DFT results

At the SG4 level, HfZrAg [Immm] (remark: doubtful: it includes the strain energy of another functional's geometry) shows a heat of formation of -0.12 eV per atom.

At the r2SCAN meta-GGA level, ordered Nb<sub>3</sub>Mo<sub>0.25</sub>W<sub>0.75</sub> [I4/mmm, No. 139] (-0.5% (001) biaxial strain) shows a strain along the (001) plane normal of 0.489 %.

According to DFT (PBEsol), Mo1 O8 Ta2 [Cmm2, No. 35] has an electron effective mass m* of 0.64 m_e.

At the MS-PBEl level, Ga1 Mo1 Pt1 [Cmmm, No. 65] ([100] axis strained by +2%, remaining dimensions unchanged) shows a near-Fermi-level density of states (DOS, window half-width ≈ 0.2 eV) of 0.590 states/eV per atom.

At the r2SCAN meta-GGA level, Nb5 W4 [I4/mmm, No. 139] (-0.5% (001) biaxial strain) shows a near-Fermi-level density of states (DOS, window half-width ≈ 0.2 eV) of 0.777 states/eV per atom, an energy difference ΔE with respect to the unstrained lattice of 1.224 meV/atom and an average in-plane stress (σ<sub>xx</sub> + σ<sub>yy</sub>)/2 (tensile > 0) of -1.912 GPa.

According to DFT (PBEsol), Ag1 Au4 Pt2 Ru1 [R-3m, No. 166] has a near-Fermi-level density of states (DOS, window half-width ≈ 0.2 eV) of 0.711 states/eV per atom, a spin polarization near E<sub>F</sub> of -28.65 % and a largest local spin magnetic moment μ<sub>spin</sub> of 1.387 μ_B.

At the PET-MAD-S 1.6 (machine-learned potential) level, Ba1 Ca1 Pt1 [P4/nmm, No. 129] shows a Hill shear modulus of 14.63 GPa, a Young's modulus E in the Hill approximation of 38.95 GPa, an elastic stiffness c11 of 59.24 GPa, an elastic stiffness c12 of 25.44 GPa, an elastic stiffness c13 of 32.20 GPa and an elastic stiffness c33 of 48.16 GPa.

At the DFT-LDA level, beta-Li3N [P63/mmc] shows a volume of 8.2 Å³ per atom. As measured, Li3N (P6/mmm) has a volume of 11.36 Å³/atom (diffraction).

At the r2SCAN meta-GGA level, O6 Sn1 Sr1 Zr2 [R3, No. 146] (external pressure of 4 GPa) shows an electron effective mass m* of 0.78 m_e.

At the MACE-MPA-0 (machine-learned potential) level, Ag1 Al1 Se2 [Ibam, No. 72] (remark: doubtful: it relaxed to a cell whose proportions differ from the given one's by over 8%) shows a heat of formation of -0.60 eV per atom.

According to r2SCAN+rVV10, hexagonal Ge2Bi2Te5 [P-3m1] (-0.8% biaxial strain in the (0001) plane) has a directionally averaged hole effective mass (harmonic mean) of 0.132 m_e, an energy difference ΔE with respect to the unstrained lattice of 1.077 meV/atom and an average in-plane stress (σ<sub>xx</sub> + σ<sub>yy</sub>)/2 (tensile > 0) of -0.654 GPa.

According to rev-vdW-DF2, Zr2TiPtS8 [P2/m] (+3.6% uniaxial strain along [010], other dimensions held) has an energy difference ΔE with respect to the unstrained lattice of 11.20 meV/atom and an applied uniaxial stress (σ > 0 for tension) of 4.880 GPa.

According to PET-OMat-S (machine-learned potential), Fe3 In1 Mg2 [R-3m, No. 166] has an elastic stiffness c44 of 44.21 GPa, a Poisson's ratio (Voigt–Reuss–Hill average) of 0.284, a polycrystalline longitudinal sound velocity of 5.023 km/s, a S-wave velocity of the polycrystalline material of 2.760 km/s and a Debye temperature from elastic constants of 361.4 K.

According to r2SCAN meta-GGA, Cu3 Nb5 [P4/mmm, No. 123] (lattice parameters set to Zr<sub>5</sub>Cu<sub>3</sub> values) has a near-Fermi-level density of states (DOS, window half-width ≈ 0.2 eV) of 1.240 states/eV per atom.

At the r2SCAN meta-GGA level, Fe2Pt [P-3m1] (at 5 GPa) shows a volume of 13.1 Å³ per atom.

According to vdW-DF3-opt1, A15 W has a near-Fermi-level density of states (DOS, window half-width ≈ 0.2 eV) of 0.378 states/eV per atom, a Hill shear modulus of 137.5 GPa, a Young's modulus E in the Hill approximation of 360.1 GPa, an elastic stiffness c11 of 615.1 GPa, an elastic stiffness c12 of 165.0 GPa and an elastic stiffness c44 of 97.73 GPa. In the lab, W (Im-3m) shows a shear modulus of 150 GPa (soft). In the lab, W (bcc, Im-3m) shows a Young's modulus of 400 GPa.

According to DFT (PBEsol), NiPdAuZn3 [I4/mmm] (+0.75% biaxial strain in the (110) plane) has a volume of 13.6 Å³ per atom.

According to DFT (PBEsol), hexagonal Mn<sub>3</sub>Ga (external pressure of 4 GPa) (remark: not the ground state) has a near-Fermi-level density of states (DOS, window half-width ≈ 0.2 eV) of 1.478 states/eV per atom, a spin polarization near E<sub>F</sub> of 59.37 % and a largest local spin magnetic moment μ<sub>spin</sub> of 0.975 μ_B. As measured, Mn3Ga (D0_19, P63/mmc) at ambient pressure has an ordered moment of 2.4 μB (for Mn).

At the MACE-MPA-0 (machine-learned potential) level, ordered Cd<sub>0.25</sub>Zn<sub>0.75</sub>O [P-4m2, No. 115] shows a volume of 13.4 Å³ per atom.

According to r2SCAN meta-GGA, In1 Mn1 Zr2 [P4/mmm, No. 123] (external pressure of 7.5 GPa) has a volume of 19.2 Å³ per atom.

According to rev-vdW-DF2, S2 Sc3 Te1 [P-3m1, No. 164] (-0.75% (0001) biaxial strain) has a volume of 22.0 Å³ per atom.

At the MACE-MPA-0 (machine-learned potential) level, ordered Sr<sub>0.5</sub>Ca<sub>0.5</sub>PdO<sub>3</sub> [Amm2, No. 38] (uniaxially strained by -1.6% along [010]) shows an energy difference ΔE with respect to the unstrained lattice of 2.067 meV/atom and an applied uniaxial stress (σ > 0 for tension) of -3.399 GPa.

At the MACE-MPA-0 (machine-learned potential) level, Ag1 Au1 In1 Ni2 [R3m, No. 160] shows an elastic stiffness c44 of 29.20 GPa, a Poisson's ratio (Voigt–Reuss–Hill average) of 0.391, a polycrystalline longitudinal sound velocity of 3.454 km/s, a S-wave velocity of the polycrystalline material of 1.460 km/s and a Debye temperature from elastic constants of 194.0 K.

According to MVS, Ge2 Ni1 Ru1 Sm1 [I-4m2, No. 119] (external pressure of 1.5 GPa) has a near-Fermi-level density of states (DOS, window half-width ≈ 0.2 eV) of 1.176 states/eV per atom, a spin polarization near E<sub>F</sub> of 64.26 % and a largest local spin magnetic moment μ<sub>spin</sub> of 5.342 μ_B.

According to HSE06 hybrid DFT, Nb3Ni2AgAl15 [Cm] has a calculated band-gap energy of 0.00 eV.

According to r2SCAN+D3(BJ), S6 Se2 V1 W3 [P3m1, No. 156] (external pressure of 1 GPa) has a calculated band-gap energy of 0.00 eV.

At the r2SCAN meta-GGA level, C6 Co1 Cs2 N6 Na1 [Fm-3m, No. 225] (+3.6% (001) biaxial strain) (remark: doubtful: two programs disagree under PBEsol) shows an electron effective mass m* of 7.07 m_e.

At the GW (G₀W₀@HSE06) level, Bi1 Se3 Si1 [R-3, No. 148] shows a calculated min. direct gap of 1.733 eV.

According to DFT (PBEsol), FeB-type MnB [Pnma] (spins parallel) has a unit-cell edge length a of 5.359 Å, a length of lattice vector b of 2.960 Å, a c-axis lattice parameter of 4.070 Å, a mass density of 6.765 g/cc and an avg. NN distance r<sub>NN</sub> of 1.968 Å. When MnB (Pnma) is measured, a = 5.58, b = 2.98, c = 4.15 Å (room-temperature XRD, on the paper's own axes) and the density is 6.2 g/cm³ (288 K).

At the DFT-LDA level, Sn1 Ti2 [P6<sub>3</sub>/mmc, No. 194] (-2.4% (10-10) biaxial strain) shows a near-Fermi-level density of states (DOS, window half-width ≈ 0.2 eV) of 0.568 states/eV per atom, an energy difference ΔE with respect to the unstrained lattice of 15.99 meV/atom and an average in-plane stress (σ<sub>xx</sub> + σ<sub>yy</sub>)/2 (tensile > 0) of -6.387 GPa.

At the DFT (PBEsol) level, Ge1 Pt1 W1 [Pnma, No. 62] shows a bulk modulus K of 248 GPa.

At the DFT (PBEsol) level, V4CdO10 [Amm2] (+1.5% uniaxial strain along [001]) shows a volume of 14.9 Å³ per atom.